Calculated properties

r²SCAN+D3 gives HfRh3 (Pm-3m) a magnetization M of 0.00 Bohr magnetons per atom.

vdW-DF3-opt2 predicts that chalcanthite (CuSO4·5H2O) has a magnetization M of 0.05 Bohr magnetons per atom.

revPBE predicts that hexagonal Laves phase NbFe2 has a magnetization M of 0.36 Bohr magnetons per atom.

r²SCANh predicts that cubic Fe2VSn (Fm-3m, cubic) (remark: in its own antiferromagnetic order) has a magnetization M of 0.00 Bohr magnetons per atom.

r²SCAN+D4 predicts that B2 TiNi (Pm-3m) has a magnetization M of 0.00 Bohr magnetons per atom.

r²SCAN+rVV10 gives rhombohedral chromic bromide (R-3, rhombohedral) a magnetization M of 0.75 Bohr magnetons per atom. Measurements on it find a saturation moment per atom of 0.75 μB (extrapolated to 0 K).

SCAN gives hexagonal barium manganese trioxide (P6_3mc, hexagonal) (remark: in its own antiferromagnetic order) a magnetization M of 0.00 Bohr magnetons per atom.

GGA-PBEsol gives schafarzikite (FeSb2O4) (remark: in its own antiferromagnetic order) a magnetization M of 0.00 Bohr magnetons per atom.

AM05 gives fcc Ca (Fm-3m) a magnetization M of 0.00 Bohr magnetons per atom.

rev-vdW-DF2 predicts that beta-manganous sulfide (remark: in its own antiferromagnetic order) has a magnetization M of 0.00 Bohr magnetons per atom.

rev-vdW-DF2 predicts that Heusler Ni2HfGa has a magnetization M of 0.00 Bohr magnetons per atom.

HSE06 hybrid DFT gives tetragonal titanium dodecaberyllide a magnetization M of 0.00 Bohr magnetons per atom.

BEEF-vdW gives U3Si (I4/mcm) a magnetization M of 0.00 Bohr magnetons per atom.

SCAN predicts that orthorhombic CsCeCdSe3 (Cmcm, orthorhombic) (remark: in its own antiferromagnetic order) has a magnetization M of 0.00 Bohr magnetons per atom.

AM05 gives tetragonal Th3Si2 (P4/mbm, tetragonal) a magnetization M of 0.00 Bohr magnetons per atom.

r2SCAN meta-GGA gives monoclinic NaVSi2O6 (C2/c, monoclinic) (remark: in its own antiferromagnetic order) a magnetization M of 0.00 Bohr magnetons per atom.

MS2 predicts that double perovskite Cs2NaFeCl6 (Fm-3m) (remark: in its own antiferromagnetic order) has a magnetization M of 0.00 Bohr magnetons per atom.

r²SCAN+D3 predicts that NdFeO3 (Pnma) (remark: in its own antiferromagnetic order; 4f moments left out) has a magnetization M of 0.00 Bohr magnetons per atom.

PBE0 gives orthorhombic barium nickel tetrafluoride (Cmc2_1, orthorhombic) (remark: in its own antiferromagnetic order) a magnetization M of 0.00 Bohr magnetons per atom.

RPBE gives pyrite-type nickel diselenide (remark: in its own antiferromagnetic order) a magnetization M of 0.00 Bohr magnetons per atom.

revPBE+D3 predicts that triclinic iron(II) pyroborate (P-1, triclinic) (remark: D3 may have made this false; in its own antiferromagnetic order) has a magnetization M of 0.00 Bohr magnetons per atom.

rVV10 predicts that orthorhombic Cs2AgF4 (Cmce, orthorhombic) (remark: in its own antiferromagnetic order) has a magnetization M of 0.00 Bohr magnetons per atom. As measured, it has a saturation moment per atom of 0.1143 μB (K2NiF4-type layered perovskite, powder, 5 K, field-magnetization scan).

DFT-LDA gives delta-MoN (P63mc) a magnetization M of 0.00 Bohr magnetons per atom.

revPBE+D3 gives hexagonal Pd2Ge (P-62m, hexagonal) a magnetization M of 0.00 Bohr magnetons per atom.